Pd$_9$SnPb$_2$ in P$\bar{3}$m1, No. 164 by DFT-PBEsol → volume 16.2 Å³ per atom
Ge5Si4C3 in Pm, +5.4% shear strain between [001] and [010] by DFT (r2SCAN) → density of states within about 0.4 eV of the Fermi level 0.074 states/eV per atom, energy relative to the unstrained cell 11.17 meV/atom, shear stress 4.036 GPa
Ga$_2$Al$_2$BAs$_5$ in Cm, No. 8, Cm configuration, 58% heteroatomic pairs by DFT (r2SCAN) → volume 20.8 Å³ per atom
C$_{16}$H$_{22}$Br$_6$F$_2$N$_2$Si in P$\bar{1}$, No. 2 by rVV10 → calculated band gap 2.02 eV
Zr$_2$Si (dizirconium silicide) in I4/mcm, No. 140, -2.4% [110] uniaxial strain by DFT-PBEsol → volume 18.6 Å³ per atom [lab value: unstrained Zr2Si (I4/mcm): volume = 19.39 Å³/atom (diffraction)]
Fe$_6$AlGe$_2$ in P$\bar{6}$2m, No. 189 by PBEsol+DMFT → largest lasting moment of a d shell in the paramagnet 1.369 μB, largest instantaneous moment of a d shell 2.137 μB, mass enhancement of the quasiparticles 2.832
EuAg$_2$Si$_2$ in I4/mmm, No. 139, +1.6% biaxial strain parallel to (110) by DFT-PBEsol → density of states within about 0.2 eV of the Fermi level 1.417 states/eV per atom, spin polarisation near the Fermi level 80.29 %, largest spin moment on one atom 6.457 μB, energy relative to the unstrained cell 4.776 meV/atom, mean in-plane stress, positive in tension 2.701 GPa
CuLi$_8$ in I4/mmm, No. 139 by DFT-PBEsol → density of states within about 0.2 eV of the Fermi level 0.467 states/eV per atom